Compound	Space group	Case	Theory	Remark	Result	expt.
Li2FeAs2O7	P-1	-	r²SCAN	-	highest spin magnetic moment among all atomic sites 3.650 Bohr magnetons	-
MgFeO2	C2/m	-	r2SCAN+rVV10	not the ground state	highest spin magnetic moment among all atomic sites 3.617 Bohr magnetons	-
RbCrGeO4	P63	-	r²SCAN	-	highest spin magnetic moment among all atomic sites 2.750 Bohr magnetons	-
TlNiZrF$_7$	#63	-	PBE+U	-	highest spin magnetic moment among all atomic sites 1.860 Bohr magnetons	-
Ca4Mn6O13	Fmm2	-	r²SCAN	-	highest spin magnetic moment among all atomic sites 3.490 Bohr magnetons	-
YErV2O8	I-4	+3% biaxial strain in the (001) plane, other dimensions held	GGA-PBEsol	-	highest spin magnetic moment among all atomic sites 2.853 Bohr magnetons; elastic strain energy 21.12 meV per atom; average in-plane stress (σ$_{xx}$ + σ$_{yy}$)/2 (tensile > 0) 9.360 GPa	-
KNa2Mn2F7	I4/mmm	-	r²SCAN	-	highest spin magnetic moment among all atomic sites 4.580 Bohr magnetons	-
BaCoGaF7	C2	-	r²SCAN	-	highest spin magnetic moment among all atomic sites 2.760 Bohr magnetons	-
Na$_2$PtCrF$_7$	#9	-	r²SCAN	-	highest spin magnetic moment among all atomic sites 2.850 Bohr magnetons	-
pyrophanite (TiMnO$_3$)	#148	-	DFT-LDA	not the ground state	highest spin magnetic moment among all atomic sites 3.852 Bohr magnetons	ordered moment = 4.55 μB (trigonal, for Mn, 4.2 K)
SrMn$_2$O$_4$	#15	ε_[100] = +0.5%, uniaxial	GGA-PBE	-	highest spin magnetic moment among all atomic sites 2.945 Bohr magnetons; elastic strain energy 0.051 meV per atom; axial stress under uniaxial loading (tensile positive) 0.286 GPa	-
Fe$_2$AlF$_9$	#164	-	r²SCAN	-	highest spin magnetic moment among all atomic sites 4.280 Bohr magnetons	-
NaMnO$_2$	#13	-0.8% (010) biaxial strain	GGA-PBEsol	-	highest spin magnetic moment among all atomic sites 3.422 Bohr magnetons; elastic strain energy 1.140 meV per atom; average in-plane stress (σ$_{xx}$ + σ$_{yy}$)/2 (tensile > 0) -1.883 GPa	unstrained NaMnO2 (C2/m): ordered moment = 2.92 μB (for Mn, neutron powder diffraction)
Hf$_2$NbTiO$_8$	#111	ε_[001] = -0.8%, uniaxial	GGA-PBE	-	highest spin magnetic moment among all atomic sites 0.708 Bohr magnetons; elastic strain energy 0.915 meV per atom; axial stress under uniaxial loading (tensile positive) -3.068 GPa	-
Nb$_3$IrCo$_4$B$_2$	#127	-	GGA-PBE	-	highest spin magnetic moment among all atomic sites 0.000 Bohr magnetons	-
MnFePtNi$_9$	#38	+2.4% (001) biaxial strain	GGA-PBEsol	-	highest spin magnetic moment among all atomic sites 3.310 Bohr magnetons; average in-plane stress (σ$_{xx}$ + σ$_{yy}$)/2 (tensile > 0) 8.884 GPa	-
BaVF$_7$	#11	-	PBE+U	-	highest spin magnetic moment among all atomic sites 0.000 Bohr magnetons	-
RbBe$_3$NiF$_9$	#188	-	PBE+U	-	highest spin magnetic moment among all atomic sites 1.860 Bohr magnetons	-
Eu$_2$STe	#123	-	TPSS	-	highest spin magnetic moment among all atomic sites 6.509 Bohr magnetons	-
VWN$_2$Se$_2$	#123	-3% (001) biaxial strain	GGA-PBE	-	highest spin magnetic moment among all atomic sites 0.498 Bohr magnetons	-
LaBiFe2O6	R3	-4.5% biaxial strain in the (11-20) plane	TPSS	-	highest spin magnetic moment among all atomic sites 3.690 Bohr magnetons	-
MgFe$_2$O$_4$	#141	+2.4% (100) biaxial strain	GGA-PBEsol	-	highest spin magnetic moment among all atomic sites 3.704 Bohr magnetons; elastic strain energy 9.546 meV per atom; average in-plane stress (σ$_{xx}$ + σ$_{yy}$)/2 (tensile > 0) 6.303 GPa	MgFe2O4 (spinel, Fd-3m): ordered moment = 2.48 μB (for Fe, Fe3+ on octahedral B site, 14 mol% Mg on A sites, neutron diffraction)
TmHg	Pm-3m	-	GGA-PBE	-	highest spin magnetic moment among all atomic sites 1.286 Bohr magnetons	-
Ba2LaRuO6	C2/m	-	r²SCAN	-	highest spin magnetic moment among all atomic sites 2.099 Bohr magnetons; energy per atom referenced to the P$\bar{1}$ structure -0.01 meV per atom	ordered moment = 1.96 μB (for Ru, give or take 0.1, by neutron diffraction)